CsVO3 [Pbcm] was studied in vdW-DF-cx, where its calculated band gap E<sub>g</sub> equals 3.08 eV. When it is measured, the optical gap is 3.4 eV (approximate absorption edge).
Within DD-RSH-CAM, B<sub>6</sub>ClK<sub>3</sub>O<sub>10</sub> [R3m] (geometry optimized with r2SCAN) is found to have a calculated minimum direct band gap of 9.35 eV.
cubic GaS<sub>8</sub>V<sub>4</sub> (geometry optimized with r2SCAN) was studied in HSE06, where its calculated band gap E<sub>g</sub> equals 0.26 eV. Experiment gives GaS8V4 (F-43m) a band gap of 0.2 eV (single crystal, 300 K, extrapolation of the optical conductivity edge).
CuF [F-43m] was studied in r2SCAN0, where its calculated minimum direct band gap equals 1.36 eV.
α-Li2IrO3 [C2/m] was studied in B3LYP, where its highest Γ-point phonon frequency including LO-TO splitting equals 745 1/cm.
fluorite EuF<sub>2</sub> was studied in AM05, where its stiffness matrix element C33 equals 115 GPa, its stiffness matrix element C44 equals 28.7 GPa and its stiffness matrix element C66 equals 28.7 GPa. In experiments on it, the C44 is 29.9 GPa (fluorite, single crystal, 300 K, ultrasonic).
Al<sub>3</sub>LiN<sub>4</sub>Sr [P-1] was studied in revPBE, where its formation energy from the elements equals -1.01 eV/atom.
F<sub>6</sub>Rb<sub>2</sub>Zr [P-3m1] was studied in HSEsol, where its formation energy from the elements equals -3.56 eV/atom.